Calculated properties

With PBE, we obtain for the (100) surface of NbW2CN2 (C2) (12.1 Å film) a work function of 3.6 eV. Calculations on the (11-20) facet of Al4GaAs3Sb2 (R3m) (4.2 Å slab) with PET-OMat-S (machine-learned potential) yield a surface energy of 0.5 J/m2. With PBE, we obtain for the (001) facet of MgCaO4 (P2_1/c) (7.8 Å slab) (remark: doubtful: it includes the strain energy of another functional's geometry) a surface energy of 0.6 J/m2. Calculations on a neutral B interstitial in GaIn2B3N3P3 (P31m) (36-atom simulation cell, with respect to the elemental phases) with r2SCAN (remark: doubtful: it includes the strain energy of another functional's geometry) yield a formation energy of 3.1 eV. With PBEsol, we obtain for Ge3C (P-4m2) a density of states within about 0.4 eV of the Fermi level of 0.139 states/eV per atom. With PBE, we obtain for the (001) facet of HfBa2O4 (I4/mmm) (13.6 Å slab) an electron affinity of 0.9 eV. Calculations on the (0001) facet of AlGaO3 (R-3) (13.3 Å slab) with HSE06@PBE yield an electron affinity of 2.4 eV. With r2SCAN, we obtain for the (010) facet of Sn4Cu3Au (C2/m) (8.4 Å slab) (remark: doubtful: it includes the strain energy of another functional's geometry) a surface energy of 0.9 J/m2. Calculations on Sn2Ni3Sb2 (C2/m) with vdW-DF-cx (remark: doubtful: it includes the strain energy of another functional's geometry) yield a formation energy of -0.1 eV/atom. With PBE, we obtain for the (111) facet of Cu (4.2 Å slab) a work function of 4.7 eV. Experimentally, it has a work function of 4.94 eV (fcc, (111) face, photoemission spectral width with He I). Calculations on the (11-20) facet of AlB2P2As (P3m1) (8.7 Å slab) with PBE+D3(BJ) (remark: doubtful: it includes the strain energy of another functional's geometry) yield a surface energy of 1.2 J/m2. Calculations on a neutral interstitial H atom in rutile SnO2 (cell size N_atoms = 24) with PBE yield a largest shift of a host atom of 0.333 Å.